Computed values

Within r2SCAN, Ca<sub>2</sub>TiO<sub>4</sub> (Pbam, No. 55) is found to have an energy of formation of -3.34 eV/atom.
Within r2SCAN, LaTl<sub>7</sub> (Fm-3m, No. 225) is found to have an energy of formation of -0.18 eV/atom.
Hf<sub>2</sub>C (R-3m, No. 166) was studied in r2SCAN, where its energy of formation equals -0.74 eV/atom.
Within r2SCAN, Ta<sub>2</sub>NbAl<sub>3</sub>B<sub>12</sub> (P6/mmm, No. 191) is found to have an energy of formation of -0.39 eV/atom.
Within r2SCAN, WP<sub>4</sub>O<sub>12</sub> (I-4, No. 82) is found to have an energy of formation of -2.09 eV/atom.
Within r2SCAN, Si<sub>24</sub>O<sub>48</sub>(O<sub>2</sub>) (R3m, No. 160) is found to have an energy of formation of -2.92 eV/atom.
Within r2SCAN+rVV10, ThGa<sub>2</sub> (P6/mmm, No. 191) (spin-paired calculation) is found to have an energy of formation of -0.74 eV/atom. In experiments on ThGa2 (I41/amd), the formation enthalpy is -165.3 kJ/mol (298.15 K, high-temperature gallium solution calorimetry).
Within r2SCAN, TiGeSb (Pnma, No. 62) is found to have an energy of formation of -0.40 eV/atom.
Be4Si3C5 (I-4m2) was studied in r2SCAN, where its energy of formation equals -0.20 eV/atom.
Within r2SCAN, Li2Pt2Ga3Si (P-4m2) is found to have an energy of formation of -0.58 eV/atom.
ErScS3 (Pnma) was studied in r2SCAN, where its energy of formation equals -2.29 eV/atom.
VS (Pnma, No. 62) (spin-paired calculation) was studied in r2SCAN, where its energy of formation equals -1.04 eV/atom. As measured, VS (phase not stated) has a formation enthalpy of -188 kJ/mol, or -0.974 eV/atom (298 K).
thortveitite-type In<sub>2</sub>Si<sub>2</sub>O<sub>7</sub> was studied in r2SCAN+rVV10, where its energy of formation equals -2.56 eV/atom.
Within r2SCAN, Rb2Zn2ThSe3S2 (Cmcm) is found to have an energy of formation of -1.47 eV/atom.
Ag<sub>2</sub>Nb<sub>3</sub>O<sub>9</sub> (P1, No. 1) was studied in r2SCAN, where its energy of formation equals -2.19 eV/atom.
Within r2SCAN, In<sub>7</sub>GeCAs<sub>7</sub>S<sub>32</sub> (P1, No. 1) is found to have an energy of formation of -0.25 eV/atom.
Na<sub>2</sub>CrGe<sub>8</sub>Te<sub>11</sub> (P1, No. 1) was studied in r2SCAN, where its energy of formation equals -0.20 eV/atom.
RuRhB2 (P-6m2) was studied in r2SCAN, where its energy of formation equals -0.32 eV/atom.
Th<sub>2</sub>HfO<sub>6</sub> (Immm, No. 71) was studied in r2SCAN+rVV10, where its energy of formation equals -4.01 eV/atom.
Cs2Te (Pnma) was studied in HSE06+D3, where its energy of formation equals -1.21 eV/atom. Experimentally, it has a formation enthalpy of -363 kJ/mol (at 298.15 K, by solution calorimetry).
Within r2SCAN, CsAg<sub>2</sub>VSe<sub>3</sub>S (Ama2, No. 40) is found to have an energy of formation of -0.78 eV/atom.
anti-CdI2-type Ti<sub>2</sub>O was studied in PBEsol, where its energy of formation equals -1.91 eV/atom.
Within r2SCAN, Ba<sub>2</sub>Gd<sub>5</sub>Te<sub>7</sub> (I4/mmm, No. 139) is found to have an energy of formation of -1.63 eV/atom.
Ag<sub>2</sub>CdSnSe<sub>2</sub>S<sub>2</sub> (P2/m, No. 10) was studied in r2SCAN+rVV10, where its energy of formation equals -0.38 eV/atom.